formula & space group & case & theory & remark & volume [Å³/atom] & experiment \\
\hline
AgAlMo2Ru4 & R-3m & -1.2% strain applied along the [0001] axis & TM & - & 14.3 & - \\
Ag2Hg2P2S3Se5 & P1 & - & r2SCAN & - & 24.3 & - \\
ordered Mg0.5Cd0.5At2 & I4_1/a & - & PET-MAD-S 1.6+D3(BJ) (machine-learned potential) & - & 42.4 & - \\
HfSe2Te2Zr & Cm & ε_biax = -3% in the (100) plane & rVV10 & - & 27.5 & - \\
tantalum(II) oxide (TaO) & P4/nmm & - & LDA & - & 11.1 & TaO (Fm-3m): volume 10.81 Å³/atom (diffraction) \\
Ba2LaNbO6 & R-3 & - & revTPSS & - & 16.3 & Ba2LaNbO6 (C2/m): volume 15.61 Å³/atom (300 K, diffraction) \\
Ag2InSb2Sn & R3m & - & r2SCAN & - & 25.7 & - \\
Br2Fr2I3P & Cm & - & PET-MAD-S 1.6 (machine-learned potential) & - & 44.8 & - \\
Al2OSc6 & Fm-3m & - & r2SCAN & - & 19.1 & - \\
TaWRu4 & Cmmm & - & PET-OMat-S (machine-learned potential) & - & 15.4 & - \\
AsGaInP & P3m1 & - & LDA & - & 23.3 & - \\
MoNb3Ru2 & Cmmm & ε_biax = +0.75% in the (001) plane & PBEsol & - & 15.8 & - \\
C4HfNb2Ti & P2/m & - & vdW-DF & - & 11.7 & - \\
Al4PAs2Sb & I-4 & - & r2SCAN & - & 23.8 & - \\
Ta3Te & Pm-3n & - & LAK & - & 19.0 & - \\
Cu2LaO2Te2Y & P4mm & - & HSE06 & - & 19.6 & - \\
ordered Hf0.75Zr0.25 & Pm-3m & - & rev-vdW-DF2 & - & 22.5 & - \\
As2Te5 & Fdd2 & - & optPBE-vdW & doubtful: it relaxed to a cell whose proportions differ from the given one's by over 8% & 40.9 & - \\
CHf3N3Zr & Pm-3m & ε_biax = +0.8% in the (110) plane & HSE06 & - & 12.0 & - \\
C3Lu2N6 & R32 & ε_biax = +1.5% in the (10-10) plane & PET-MAD-S 1.6 (machine-learned potential) & - & 15.3 & unstrained C3Lu2N6 (R32): volume 15.16 Å³/atom (293 K, diffraction) \\
AlIn2N4Sc & I4/mmm & at 8 GPa & PET-OMAD-S (machine-learned potential) & - & 10.9 & - \\
Ag2CdGeS2Te2 & Fmm2 & - & r2SCAN & - & 27.4 & - \\
GaSe3Sn & P-31m & ε_biax = +1.5% in the (0001) plane & rVV10 & - & 27.6 & - \\
GaAl4N5 & I4/m & at 16 GPa & r2SCAN+D4 & - & 8.0 & - \\
Hf3Ti5In2 & C2 & - & PET-OMAD-S (machine-learned potential) & - & 19.1 & - \\
AlBa2Te4 & P2_1/m & - & PET-OMat-S (machine-learned potential) & - & 38.0 & - \\
Al2Co6YZr3 & R3m & - & PET-OMat-S (machine-learned potential) & - & 14.8 & - \\
FeGaSi & F-43m & - & PBEsol & - & 13.7 & - \\
yttrium monoaluminate (YAlO3) & Pnma & ε_biax = -1.6% in the (001) plane & r2SCAN & - & 10.0 & unstrained YAlO3 (P63/mmc): volume 12.34 Å³/atom (diffraction) \\
alpha-molybdenum(III) chloride & C2/m & - & r2SCAN+rVV10 & - & 22.7 & volume 22.22 Å³/atom (diffraction) \\
A15 Nb3Te & - & - & HSE06 & - & 17.9 & - \\
Ag2BaSn2 & I4/mmm & ε_biax = +1.5% in the (100) plane & r2SCAN & - & 27.6 & unstrained Ag2BaSn2 (I4/mmm): volume 26.26 Å³/atom (diffraction) \\